Simulation summary

- BaNiF4 in Cmc21: revPBE+D3 lattice parameter along the a axis 4.212 Å, unit-cell parameter b 14.788 Å, c lattice constant 5.876 Å [measured: a = 4.14 Å (on the paper's own axes)]
- marcasite-type RuP2 in Pnnm: r2SCAN+D4 lattice parameter along the a axis 5.104 Å, unit-cell parameter b 5.888 Å, c lattice constant 2.885 Å [measured: a = 5.117, b = 5.891, c = 2.871 Å (diffraction, on the paper's own axes)]
- delta-Ni3Nb: RPBE lattice parameter along the a axis 4.287 Å, unit-cell parameter b 5.158 Å, c lattice constant 4.588 Å [measured: a = 4.26, b = 5.116, c = 4.565 Å (diffraction, on the paper's own axes)]
- rutile GeO2 in P42/mnm, #136: GGA-PBE lattice parameter along the a axis 4.487 Å, c lattice constant 2.905 Å [measured: a = 4.396 Å (298 K, X-ray powder diffraction)]
- zinc-blende GaP in F-43m: r2SCAN+D4 lattice parameter along the a axis 5.431 Å [measured: a = 5.45 Å (zincblende, table headed low temperature)]
- Cu2SrO2 in I41/amd, #141: r2SCANh lattice parameter along the a axis 5.450 Å, c lattice constant 9.796 Å [measured: a = 5.48 Å (single crystal, X-ray diffraction)]
- Mo3Ni2O8 in P63mc, #186: revPBE lattice parameter along the a axis 5.801 Å, c lattice constant 10.076 Å [measured: a = 5.757, c = 9.88 Å (300 K, powder diffraction)]
- VTl3S4 in I-43m, #217: MS2 lattice parameter along the a axis 7.539 Å [measured: a = 7.51 Å]
- Nowotny–Juza ZnLiP: vdW-DF-cx lattice parameter along the a axis 5.704 Å [measured: a = 5.76 Å (filled zincblende)]
- Li2In2SiSe6 in Cc: revPBE lattice parameter along the a axis 13.044 Å, unit-cell parameter b 7.683 Å, c lattice constant 12.988 Å, angle β between lattice vectors a and c 109.49 ° [measured: a = 12.621, b = 7.379, c = 12.58 Å (single crystal, 296 K, single-crystal diffraction, on the paper's own axes)]
- FeTe2O5Br in P21/c, #14: PBE+U lattice parameter along the a axis 13.668 Å, unit-cell parameter b 6.707 Å, c lattice constant 14.687 Å, angle β between lattice vectors a and c 108.23 °
- YNiSb in F-43m: vdW-DF3-opt2 lattice parameter along the a axis 6.317 Å [measured: a = 6.312 Å (diffraction)]
- orthorhombic CuGeO3: r²SCAN lattice parameter along the a axis 8.505 Å, unit-cell parameter b 2.949 Å, c lattice constant 4.845 Å [measured: a = 8.475, b = 2.943, c = 4.802 Å (on the paper's own axes)]
- alpha-MoZnO4: HSE lattice parameter along the a axis 6.983 Å, unit-cell parameter b 8.393 Å, c lattice constant 9.789 Å, interaxial angle alpha 97.33 °, angle β between lattice vectors a and c 106.63 °, interaxial angle gamma 101.93 °
- CaF2 in Fm-3m: GGA-PBE lattice parameter along the a axis 5.510 Å [measured: a = 5.45 Å]
- bixbyite-type Tm2S3: optB86b-vdW lattice parameter along the a axis 12.453 Å [measured: a = 12.489 Å (diffraction)]
- Ba2Cu3O4Cl2 in I4/mmm: revPBE lattice parameter along the a axis 5.585 Å, c lattice constant 14.832 Å [measured: a = 5.519, c = 13.834 Å (single crystal, single-crystal X-ray diffraction)]
- NaCaB5O6(OH)6·5H2O in P-1, #2: r2SCANh lattice parameter along the a axis 6.603 Å, unit-cell parameter b 8.739 Å, c lattice constant 12.747 Å, interaxial angle alpha 105.22 °, angle β between lattice vectors a and c 90.38 °, interaxial angle gamma 108.94 °
- orthorhombic CaCl2 in Pnnm, #58: HSEsol lattice parameter along the a axis 6.201 Å, unit-cell parameter b 6.429 Å, c lattice constant 4.135 Å [measured: a = 6.261, b = 6.429, c = 4.167 Å (298 K, X-ray powder diffraction, on the paper's own axes)]
- hexagonal WC: optB88-vdW lattice parameter along the a axis 2.925 Å, c lattice constant 2.851 Å [measured: a = 2.906, c = 2.838 Å (hexagonal, X-ray diffraction)]
- A15 SnNb3: GGA-PBE lattice parameter along the a axis 5.319 Å [measured: a = 5.29 Å (beta-W type, 75.1 at.% Nb)]
- olivine-type Cd2GeO4: r2SCAN+D4 lattice parameter along the a axis 11.128 Å, unit-cell parameter b 6.578 Å, c lattice constant 5.212 Å [measured: a = 11.12, b = 6.57, c = 5.19 Å (diffraction, on the paper's own axes)]
- Ni2MnIn in Fm-3m: GGA-PBE lattice parameter along the a axis 6.060 Å [measured: a = 6.067 Å (L2_1 Heusler, cubic, 293 K, X-ray diffraction)]
- eitelite Na2MgC2O6: vdW-DF3-opt2 lattice parameter along the a axis 4.943 Å, c lattice constant 16.263 Å [measured: a = 4.938, c = 16.388 Å (298 K, synchrotron powder XRD)]